Computed values

titanium tungsten silicide (TiWSi4) (F222, No. 22) was studied in DFT-PBE, where its density equals 6.860 g/cm³, its mean distance to the nearest neighbour equals 2.515 Å, its lattice constant a equals 4.685 Å, its lattice constant b equals 8.305 Å, its lattice constant c equals 8.561 Å and its mean distance from the W site to its 10 nearest neighbours equals 2.672 Å.
rubidium tantalum oxide (RbTaO3) (Amm2, No. 38) was studied in DFT (LDA), where its energy of formation equals -2.95 eV per atom.
Within SevenNet-0 (machine-learned potential), Fe5Ni3 (C222) (+2% biaxial strain in the (001) plane) is found to have an energy relative to the unstrained cell of 6.567 meV/atom and a mean in-plane stress, positive in tension of 4.540 GPa.
Within DFT-PBE, cesium silver indium iodide (Cs2AgInI6) (Fm-3m, No. 225) is found to have a volume of 43.4 Å³ per atom.
CsCl-type NiAl (same cell size and shape as NiGa) was studied in DFT-PBE, where its net moment equals 0.00 μB per atom.
When Fe3C (Pnma) is measured, the saturation moment per atom is 1.2 μB (cementite, 291 K, average per Fe atom at 18 C). Within DFT-PBE, iron carbide (Fe3C) (Pnma, No. 62) is found to have a net moment of 1.14 μB per atom.
Y2GeSiO7 (Cm, No. 8) was studied in DFT-PBE (remark: doubtful), where its hole mass (harmonic mean over directions) equals 3.008 m_e.
GeSi2 (Cm, No. 8) (uniaxially strained by -0.8% along [010]) was studied in DFT-PBE (remark: doubtful), where its mean electron mass equals 0.28 electron masses.
CsPdCl3 (P63/mmc) was studied in DFT-PBE, where its density equals 4.005 g/cm³, its mean distance to the nearest neighbour equals 2.766 Å, its lattice constant a equals 7.358 Å, its lattice constant c equals 6.113 Å and its mean distance from the Pd site to its 6 nearest neighbours equals 2.538 Å.
TaNb2VO10 (Pm) (+1.2% uniaxial strain along [010]) was studied in DFT-PBE, where its energy relative to the unstrained cell equals 1.174 meV/atom and its uniaxial stress, positive in tension equals 2.439 GPa.
Within DFT-PBEsol, WSiO4 (I-4m2, No. 119) is found to have an energy of formation of -2.01 eV per atom.
Experiment gives ZnIn2Se4 (I-4) a volume of 26.60 Å³/atom (diffraction). zinc indium selenide (ZnIn2Se4) (Aem2, No. 39) was studied in DFT-PBEsol, where its volume equals 26.3 Å³ per atom.
Experiment gives unstrained SmPd2Ga2 (I4/mmm) a volume of 18.52 Å³/atom (298 K, diffraction). Within SevenNet-l3i5 (machine-learned potential), SmPd2Ga2 (I4/mmm) (+1% biaxial strain in the (110) plane) (remark: doubtful: it relaxed to a cell whose proportions differ from the given one's by over 8%) is found to have a volume of 19.3 Å³ per atom.
A 2D sheet of cadmium chloride (CdCl2) (under an in-plane biaxial strain of +1.6%) was studied in DFT (LDA) (remark: without LO-TO splitting), where its top optical phonon equals 233 cm⁻¹.
Ta3GeSi5 (Cm, No. 8) was studied in DFT-PBE, where its volume equals 15.0 Å³ per atom.
Within PW91, wüstite (FeO) ((001) plane strained biaxially by +0.5%) is found to have a net moment of 2.00 μB per atom.
Sc2Ge2Te5 (P-3m1, No. 164) ((0001) plane strained biaxially by -2%) was studied in DFT (LDA), where its volume equals 26.4 Å³ per atom.
Within r2SCAN+rVV10, hafnium zirconium tin oxide (HfZrSnO6) (P3m1, No. 156) is found to have a hole mass (harmonic mean over directions) of 0.962 m_e.
SiSn (Cm) (+1% biaxial strain in the (001) plane) was studied in revTPSS, where its mean in-plane stress, positive in tension equals 0.520 GPa.
Within DFT-PBE, SnGeO4 (Pmn21, No. 31) (uniaxially strained by +0.5% along [100]) is found to have a lattice constant a of 3.098 Å, a lattice constant b of 9.314 Å, a lattice constant c of 4.622 Å, a density of 6.358 g/cm³, a mean distance to the nearest neighbour of 1.963 Å and a shortest distance from Sn to its first shell of neighbours of 2.041 Å.
magnesium copper phosphide (MgCuP) (Pnma, No. 62) was studied in SevenNet-l3i5 (machine-learned potential), where its volume equals 14.9 Å³ per atom.
Ba6SiGeO10 (I-42m, No. 121) ((110) plane strained biaxially by +0.5%) was studied in DFT-PBEsol, where its mean electron mass equals 0.48 electron masses.
Within LAK, lanthanum aluminum scandium oxide (LaAl2ScO6) (P3m1, No. 156) is found to have a mean electron mass of 0.48 electron masses.
Within DFT-PBE, SnGeSiN4 (Pm, No. 6) ((001) plane strained biaxially by -2%) (remark: doubtful) is found to have a hole mass (harmonic mean over directions) of 1.620 m_e and an energy relative to the unstrained cell of 9.862 meV/atom.